r2SCAN+rVV10 predicts that SiAsSe in Pnna has a hole density of states mass of 3.7 m_e, an effective density of valence states at 300 K of 1.8e+20 per cm³ and a distance to the next valence band of 0.00 eV. r2SCAN meta-GGA predicts that rhombohedral Mg<sub>2</sub>In<sub>3</sub>CrS<sub>8</sub> in No. 166 has an energy of formation of -1.08 eV/atom. r2SCAN meta-GGA gives monoclinic K<sub>2</sub>TlYO<sub>4</sub> in No. 10 an electron density of states mass of 0.37 m_e, an effective density of conduction states at 300 K of 5.7e+18 per cm³, a distance to the next conduction band of 3.25 eV, a hole mass of 2.3 m_e, a hole density of states mass of 6.2 m_e and an effective density of valence states at 300 K of 3.9e+20 per cm³. r2SCAN meta-GGA predicts that orthorhombic Y<sub>3</sub>Mg<sub>2</sub>Pt<sub>3</sub>In in No. 38 has a reflectance (450 nm) of 48 %, a reflectance (550 nm) of 53 %, a reflectance (633 nm) of 50 % and a reflectance (650 nm) of 50 %. r2SCAN meta-GGA gives Ca8PdGa2 in C2/m a volume of 30.2 Å³/atom. r2SCAN meta-GGA gives AgCrSnSe3 in Cmcm a mean Bader charge (Ag) of 0.20 e, a mean Bader charge (Cr) of 1.28 e, a mean Bader charge (Sn) of 0.93 e and a mean Bader charge (Se) of -0.80 e. r2SCAN+U predicts that monoclinic Ba<sub>2</sub>CrO<sub>4</sub> in No. 14 has an electrons per atom (filled shells, Ba 5p) of 5.9, a band centre from the valence band top (filled shells, Ba 5p) of -12.42 eV, an electrons per atom (filled shells, Cr 3d) of 4.0, a band centre from the valence band top (filled shells, Cr 3d) of -3.70 eV, an electrons per atom (filled shells, O 2p) of 5.1 and a band centre from the valence band top (filled shells, O 2p) of -3.56 eV. r2SCAN meta-GGA gives Ca2MgAu3Ge4 in P-4m2 an absorption of a small sphere in water (400 to 700 nm) of 19 μm²/μm³ and an absorption of a small sphere in water (700 to 1350 nm) of 7.2 μm²/μm³. HSE06 hybrid DFT predicts that tetragonal Ba<sub>2</sub>HgTe<sub>2</sub>F<sub>2</sub> in No. 115 has a calculated band gap of 1.92 eV. r2SCAN meta-GGA predicts that orthorhombic LaNiAuAl<sub>5</sub> in No. 44 has a quadrupole coupling size (Ni) of 5.07 MHz and a highest NQR line (Ni) of 2.72 MHz. r2SCAN meta-GGA gives tetragonal YMgGa<sub>3</sub> in No. 119 a volume of 19.7 Å³/atom. r2SCAN meta-GGA predicts that rhombohedral Mg<sub>4</sub>AgAu<sub>3</sub> in No. 166 has an electrons per atom (filled shells, Ag 4d) of 9.9, a band centre from the Fermi level (filled shells, Ag 4d) of -5.41 eV, an electrons per atom (filled shells, Au 5d) of 9.8 and a band centre from the Fermi level (filled shells, Au 5d) of -5.09 eV. r2SCAN+rVV10 shifted to the HSE06 gap predicts that Na6HgBr6Cl2 in Fm-3m has a refractive index at long wavelengths of 1.78, an electronic permittivity of 3.16, a refractive index at 589 nm of 1.82, a Abbe number of 22, an onset of direct absorption at 1 per μm of 3.70 eV and a calculated onset above band gap of 0.62 eV. r2SCAN+rVV10 predicts that monoclinic AgMnSnTe<sub>3</sub> in No. 11 has a nearest neighbours (Mn–Te) of 2.73 Å, a nearest neighbours (Ag–Te) of 2.76 Å and a nearest neighbours (Sn–Te) of 3.08 Å. r2SCAN meta-GGA predicts that tetragonal Sr<sub>8</sub>Sc in No. 139 has a mean Bader charge (Sr) of 0.33 e and a mean Bader charge (Sc) of -2.64 e. r2SCAN meta-GGA gives tetragonal Ag<sub>2</sub>GaBS<sub>4</sub> in No. 82 an electron mass (in the ab plane) of 0.23 m_e and an electron mass (along c) of 0.22 m_e. r2SCAN meta-GGA predicts that Zr4CuO2 in Cmcm has a resistivity times mean free path along worst axis of 25.3 ×10⁻¹⁶ Ω m². r2SCAN meta-GGA predicts that cubic HfCoCuIn in No. 216 has a mean Bader charge (Hf) of 1.44 e, a mean Bader charge (Co) of -0.75 e, a mean Bader charge (Cu) of -0.66 e and a mean Bader charge (In) of -0.02 e. r2SCAN meta-GGA predicts that Ag4ZnAl3 in I4/mmm has a nearest neighbours (Ag–Al) of 2.82 Å and a nearest neighbours (Ag–Zn) of 2.82 Å. r2SCAN+U predicts that monoclinic SrFe<sub>2</sub>O<sub>4</sub> in No. 14 has an elastic constant (C46) of -2.2 GPa. r2SCAN meta-GGA gives V2Ir3Pt3 in Pm a volume of 14.2 Å³/atom. r2SCAN meta-GGA predicts that tetragonal FeRh<sub>2</sub>Ir<sub>9</sub> in No. 123 has a volume of 14.0 Å³/atom. r2SCAN+rVV10 gives tetragonal BaAg<sub>2</sub>BiS<sub>4</sub> in No. 121 an absorption of a small sphere in water (400 to 700 nm) of 8.7 μm²/μm³ and an absorption of a small sphere in water (700 to 1350 nm) of 7.4 μm²/μm³. r2SCAN meta-GGA predicts that cubic YRh<sub>4</sub>In in No. 216 has a nearest neighbours (Rh–Rh) of 2.60 Å, a nearest neighbours (Rh–In) of 3.07 Å and a nearest neighbours (Y–Rh) of 3.07 Å. r2SCAN+rVV10 predicts that monoclinic C<sub>12</sub>H<sub>18</sub>BaN<sub>8</sub>O<sub>10</sub> in No. 5 has an electrons per atom (filled shells, N 2p) of 3.2, a band centre from the valence band top (filled shells, N 2p) of -6.35 eV, an electrons per atom (filled shells, H 1s) of 0.6 and a band centre from the valence band top (filled shells, H 1s) of -6.78 eV. r2SCAN+rVV10 gives tetragonal Sr<sub>4</sub>Sb<sub>2</sub>N in No. 139 a log moment slope with log volume of -4.14 and a hydrostatic bulk modulus of 43.2 GPa. r2SCAN meta-GGA predicts that monoclinic RaSiO<sub>2</sub>(OH)<sub>2</sub> in No. 14 has an electrons per atom (filled shells, H 1s) of 0.3, a band centre from the valence band top (filled shells, H 1s) of -6.81 eV, an electrons per atom (filled shells, Si 3p) of 1.0, a band centre from the valence band top (filled shells, Si 3p) of -3.85 eV, an electrons per atom (filled shells, O 2p) of 5.2 and a band centre from the valence band top (filled shells, O 2p) of -2.39 eV. r2SCAN meta-GGA predicts that monoclinic Y<sub>4</sub>GaTeS<sub>2</sub> in No. 10 has a mean interband ε2 from 800 to 2500 nm of 18. r2SCAN meta-GGA predicts that monoclinic Y<sub>3</sub>Al<sub>4</sub>Sn<sub>2</sub> in No. 12 has a field gradient Vzz (Sn) of -4.90 ×10²¹ V/m² and a field gradient's asymmetry (Sn) of 0.18. r2SCAN meta-GGA gives cubic LaB<sub>6</sub> in No. 221 a volume of 10.2 Å³/atom. When LaB6 (Pm-3m) is measured, the volume is 10.26 Å³/atom (diffraction). r2SCAN meta-GGA gives Ti3WMn2 in P4/mmm a colour CIELAB (L*) of 76, a colour CIELAB (a*) of -1, a colour CIELAB (b*) of 5 and a colour CIELAB (C*) of 5. r2SCAN meta-GGA predicts that orthorhombic LaNi<sub>3</sub>Pt<sub>2</sub> in No. 65 has a resistivity times mean free path along worst axis of 16.7 ×10⁻¹⁶ Ω m² and a spin polarisation of current of -1 %.